Computed values

| compound | symmetry | system | functional | remark | result | lab value |
|---|---|---|---|---|---|---|
| cubic ordered Mg$_{0.75}$Cd$_{0.25}$Te | P$\bar{4}$3m | - | BLYP | - | calculated smallest direct gap 1.615 eV | Mg0.75Cd0.25Te (alloy, F-43m): band gap 2.8 eV (film) |
| AlSe | R3m | - | rev-vdW-DF2 | - | lowest Γ-point phonon frequency excluding acoustic modes (imaginary reported as negative) 62.27 cm^-1; direction-averaged lattice contribution to the thermal conductivity at room temperature 20.88 W/mK; phonon thermal conductivity perpendicular to the c-axis at room temperature 30.31 W/mK; lattice thermal conductivity parallel to c (300 K) 1.995 W/mK; orientation-averaged phonon thermal conductivity at room temperature for isotopically pure material 23.47 W/mK | - |
| rhombohedral AgK$_4$RbSb$_2$ | R$\bar{3}$m | - | HSE06 | - | calculated energy gap 1.29 eV | - |
| Ag2SiSTe2 | Cmc21 | - | PBEsol | - | B$_0$ 52 GPa | - |
| orthorhombic Ag$_2$GeSeTe$_2$ | Cmc2$_1$ | - | PBEsol | - | ΔH$_f$ -0.05 eV atom⁻¹ | - |
| tetragonal Cd$_2$FN | I4$_1$/amd | - | r2SCAN | - | cell volume per atom 14.6 Å³ per atom | - |
| trigonal O$_3$Rb$_2$Te | P321 | - | PBEsol | - | ΔH$_f$ -1.51 eV atom⁻¹ | - |
| tetragonal AuTa$_3$ | P4/mmm | - | WC | - | basal-plane ρλ 9.675 10⁻¹⁶ Ω m²; ρλ along the c-axis 9.056 10⁻¹⁶ Ω m² | - |
| rhombohedral CsSSbTe | R3m | - | r²SCAN+SOC | - | harmonic average of the effective mass of holes over crystal directions 0.574 m0 | - |
| tetragonal C$_2$TaV | P4mm | - | PET-OMAD-S (machine-learned potential) | - | B$_0$ 293 GPa | - |
| hexagonal ordered PbSe$_{0.5}$Te$_{0.5}$ | P$\bar{6}$m2 | - | HISS+SOC | - | calculated smallest direct gap 0.190 eV | PbSe0.5Te0.5 (alloy, Fm-3m): band gap 0.3 eV (300 K, optical gap) |
| monoclinic HfO$_6$Sr$_2$Zr | Cm | - | SCAN+rVV10 | - | ΔH$_f$ -3.63 eV atom⁻¹ | - |
| tetragonal CaCo$_2$SbSi | I4mm | - | MACE-MPA-0 (machine-learned potential) | - | cell volume per atom 17.0 Å³ per atom | - |
| tetragonal AlH$_5$Li$_2$ | P4/mmm | - | r²SCANh | - | cell volume per atom 9.9 Å³ per atom | - |
| In4GaP2Sb3 | R3m | +0.8% biaxial strain in the (0001) plane | r2SCAN | - | length of lattice vector a 4.426 angstrom; c-axis lattice parameter 53.72 angstrom; density 5.226 g/cm³; average nearest-neighbor distance ⟨d$_{NN}$⟩ 2.645 angstrom; shortest center-to-vertex distance in the P coordination polyhedron 2.557 angstrom; longest P bond length in the first coordination shell 2.661 angstrom | - |
| TlAgS | P-6m2 | - | r2SCAN | - | ΔH$_f$ -0.28 eV atom⁻¹ | TlAgS (phase not stated): formation enthalpy -73.3 kJ/mol (298 K, EMF) |
| monoclinic O$_6$SbSnTa | C2 | - | vdW-DF-cx | - | calculated energy gap 1.09 eV | - |
| Ba4As2BrI | R-3m | - | r²SCAN0+SOC | - | calculated smallest direct gap 2.641 eV | - |
| 3R-AgAlO$_2$ | - | +0.8% biaxial strain in the (0001) plane | r2SCAN | - | length of lattice vector a 2.902 angstrom; c-axis lattice parameter 18.34 angstrom; density 6.212 g/cm³; average nearest-neighbor distance ⟨d$_{NN}$⟩ 1.971 angstrom; shortest center-to-vertex distance in the O coordination polyhedron 1.925 angstrom; longest O bond length in the first coordination shell 2.109 angstrom | unstrained AgAlO2 (3-layer polytype, R-3m): a = 2.887, c = 18.316 Å (powder XRD) |
| cubic BP | Fm$\bar{3}$m | - | r2SCAN | - | density 3.442 g/cm³; average nearest-neighbor distance ⟨d$_{NN}$⟩ 2.160 angstrom; length of lattice vector a 4.320 angstrom; minimum distance from B to any other atom 2.160 angstrom | BP (sphalerite, F-43m): density 2.89 g/cm³ (300 K, pycnometry) |
| tetragonal AlLiMg$_2$O$_4$ | I$\bar{4}$2m | - | TASK | doubtful | harmonic average of the effective mass of holes over crystal directions 3.893 m0 | - |
| trigonal CHf$_6$NO | P312 | -4.5% uniaxial strain along [1-100], other dimensions held | LDA | - | density of states N(E) averaged over approximately E$_F$ ± 0.2 eV 0.673 states/eV per atom | - |
| AgHgSc2Au4Si4 | Imm2 | - | PBEsol | - | cell volume per atom 17.4 Å³ per atom | - |
| trigonal Al$_2$NP | P3m1 | +1.6% biaxial strain in the (11-20) plane | PBEsol | - | E$_{strain}$ 5.183 meV per atom; direction-averaged in-plane stress σ$_{ip}$ (positive for tension) 3.591 GPa | - |